DFT results

CsYMnCl6 (space group P-31c) was studied in DFT (PBEsol), where its largest spin moment on one atom equals 4.326 μB and its energy relative to the P312 order equals -0.074 meV/atom. YbLa2O4I (space group P4/mmm) was studied in DFT (PBEsol), where its volume equals 19.1 Å³/atom. Within DFT (PBEsol), Pb4SSe2Te (space group R3m) (remark: doubtful: the gap is so narrow that the bands may be inverted) is found to have a hole mass (harmonic mean over directions) of 0.103 m_e. Sc2Mn4SiGeC2 (space group Amm2) was studied in DFT (r2SCAN), where its density of states within about 0.2 eV of the Fermi level equals 0.407 states/eV per atom, its spin polarisation near the Fermi level equals -13.21 % and its largest spin moment on one atom equals 1.844 μB. CaFeOS (space group Cmc21) was studied in DFT (PBEsol), where its volume equals 16.7 Å³/atom. When CaFeOS (P63mc) is measured, the volume is 17.29 Å³/atom (293 K, diffraction). Nb2MnFeIr2Al2 (space group P-4m2) was studied in DFT (LDA), where its density of states within about 0.2 eV of the Fermi level equals 0.305 states/eV per atom, its spin polarisation near the Fermi level equals 64.99 %, its shear modulus (Hill average) equals 97.60 GPa, its Young's modulus (Hill average) equals 259.2 GPa, its elastic constant C11 equals 389.6 GPa and its elastic constant C12 equals 164.7 GPa. monoclinic AgCNS (+3% uniaxial strain along [100], other dimensions held) was studied in evGW0@r²SCAN, where its calculated smallest direct gap equals 4.202 eV. Within hybrid DFT (HSE06), NiAs-type AlP (space group P63/mmc) (-0.75% biaxial strain in the (11-20) plane) is found to have a volume of 15.7 Å³/atom. Within DFT (r2SCAN), LaSnSbO6 (space group P-31m) is found to have a volume of 14.5 Å³/atom. Within PET-OMAD-S (machine-learned potential), CoPd2IrGe8 (space group C2) is found to have a volume of 16.0 Å³/atom. Within hybrid DFT (HSE06), CoZn (space group Pmmn) (on the lattice of PdZn) is found to have a density of states within about 0.2 eV of the Fermi level of 0.338 states/eV per atom, a spin polarisation near the Fermi level of -28.94 % and a largest spin moment on one atom of 1.884 μB. Within r²SCAN+rVV10, lead tetroxide (Pb3O4) (space group Pbam) is found to have a hole mass (harmonic mean over directions) of 0.448 m_e.